Simulation summary

1. orthorhombic AgH₂OCl (space group Pmma, no. 51), (001) in-plane biaxial strain of +2%: r2SCAN meta-GGA mean atomic volume 14.0 Å^3/atom
2. tetragonal cadmium monosulfide (CdS) (space group P4₂/mnm, no. 136): PBEsol+D3(BJ) computed direct gap Eg,dir 1.445 eV [experimental value: CdS (hexagonal, P63mc): band gap 2.42 eV]
3. trigonal ZrSe₂O₆ (space group P-3m1, no. 164): r2SCAN meta-GGA me* 1.00 m_e
4. triclinic SiGe₃N₄O₂ (space group P1, no. 1), (001) in-plane biaxial strain of +3%: r2SCAN meta-GGA mean atomic volume 13.9 Å^3/atom
5. hexagonal HfTiAsP (space group P6₃mc, no. 186): HSE06 hybrid DFT heat of formation -1.29 eV/atom
6. tetragonal ZrIr₂Pt (space group P4/mmm, no. 123): vdW-DF-cx Debye temperature from elastic wave velocities 396.4 K
7. tetragonal Rb₂TiCl₅ (space group P4/mmm, no. 123): SevenNet-l3i5 (machine-learned potential) bulk modulus K 11 GPa
8. rhombohedral In₂Ga₃P₄Sb (space group R3m, no. 160), uniaxial [11-20] strain of -4.5%: PET-MAD-S 1.6 (machine-learned potential) mean atomic volume 23.5 Å^3/atom
9. tetragonal Ni₂Si₃ (space group P-4c2, no. 116): MACE-MPA-0 (machine-learned potential) mean atomic volume 12.6 Å^3/atom
10. trigonal Sr₃Mg₂Ag₂Bi₄ (space group P-3m1, no. 164), (0001) in-plane biaxial strain of -1.2%: HSE06 hybrid DFT computed direct gap Eg,dir 0.167 eV
11. 4H-zinc monosulfide (space group P6₃mc, no. 186), (11-20) in-plane biaxial strain of -0.5%: G0W0+BSE spectral reflectance at 589 nm 19.12 %, refractive index at a wavelength of 589 nm 2.554 [experimental value: unstrained ZnS (F-43m): refractive index 2.26 (infrared ATR material)]
12. UPdSn (space group P63/mmc): DFT (PBEsol) (remark: doubtful) maximum spin magnetic moment on a single atom 2.169 μB [experimental value: UPdSn (GaGeLi type, P63mc): ordered moment 2 μB (for U, approximate value)]
13. CoRu2Sb (space group Fm-3m): DFT (PBEsol) magnetization M 0.68 Bohr magnetons per atom
14. hexagonal Cr₄GeC₂As (space group P-6m2, no. 187): r2SCAN meta-GGA mean atomic volume 11.9 Å^3/atom
15. B2CSe (space group I-42d), on the lattice of B2CS: r2SCAN meta-GGA hole conductivity effective mass (directional harmonic mean) 0.324 m_e
16. tetragonal Hf₅Cd₄Al (space group P4/mmm, no. 123), (001) in-plane biaxial strain of +1%: r2SCAN meta-GGA unit-cell edge length a 3.061 Å, c-axis lattice parameter 21.79 Å, ρ 11.13 g cm⁻³, average distance from each atom to its closest neighbor 3.021 Å, minimum first-shell distance around Al 2.926 Å, distance from Al to its farthest first-shell neighbor 3.061 Å
17. monoclinic CCl₃F₃Si (space group C2/m, no. 12): rVV10 me* 1.98 m_e
18. Pb2IrO4 (space group I4/mmm): DFT-LDA heat of formation -1.18 eV/atom
19. monoclinic PtV₂S₆ (space group C2/m, no. 12), pressurized to 3 GPa: rVV10 D(E) averaged from about 0.2 eV below to about 0.2 eV above EF 0.195 states/eV per atom
20. MnCoLiAu6 (space group Cm): r2SCAN meta-GGA average nearest-neighbor distance at the 12-coordinate Li site 2.813 Å
21. tetragonal Na₂InAlS₄ (space group I-4, no. 82): r2SCAN meta-GGA hole conductivity effective mass (directional harmonic mean) 0.811 m_e, GH 12.05 GPa, Hill Young's modulus EH 32.41 GPa, C11 72.35 GPa, C12 28.78 GPa
22. tetragonal YSc₂SiC (space group P4/mmm, no. 123): DFT-LDA D(E) averaged from about 0.2 eV below to about 0.2 eV above EF 0.466 states/eV per atom
23. hexagonal iron germanium telluride (Fe₃GeTe₂) (space group P6₃/mmc, no. 194): OFR2 D(E) averaged from about 0.4 eV below to about 0.4 eV above EF 0.597 states/eV per atom, spin polarisation near the Fermi level -0.92 %, maximum spin magnetic moment on a single atom 2.632 μB [experimental value: ordered moment 1.625 μB (for Fe, saturation moment per Fe at 0 K)]
24. cubic PdAgZnAl (space group P-43m, no. 215): DFT (PBEsol) mean atomic volume 14.7 Å^3/atom
25. trigonal Ge₂Ga₂Te₅ (space group P-3m1, no. 164): TM (remark: doubtful: it includes the strain energy of another functional's geometry) heat of formation -0.14 eV/atom
26. rhombohedral CaAl₂P₂ (space group R-3m, no. 166), constrained to the CaAl₂As₂ lattice: HSE06 hybrid DFT computed E_gap 0.85 eV
27. monoclinic MgVF₅ (space group C2/c, no. 15), constrained to the MgInF₅ lattice: DFT-LDA magnetization M 0.29 Bohr magnetons per atom
28. trigonal Cu₂CoAlO₄ (space group P-3m1, no. 164): HSE06 hybrid DFT computed direct gap Eg,dir 3.258 eV
29. monoclinic Na₂AuCoO₄ (space group Pm, no. 6), pressurized to 6 GPa: PBEsol+DMFT largest lasting magnetic moment of any d shell in the paramagnetic regime 1.985 μB, maximum equal-time d-shell moment 2.163 μB
30. Ruddlesden-Popper Ba2ZrO4 (space group I4/mmm): MS1 heat of formation -3.26 eV/atom
31. monoclinic AlNbO4 (space group C2/m), +1.5% uniaxial strain along [010]: HSE06 hybrid DFT (remark: doubtful) me* 1.26 m_e
32. orthorhombic Lu₃Se₂S (space group Immm, no. 71): DFT (PBEsol) D(E) averaged from about 0.2 eV below to about 0.2 eV above EF 0.433 states/eV per atom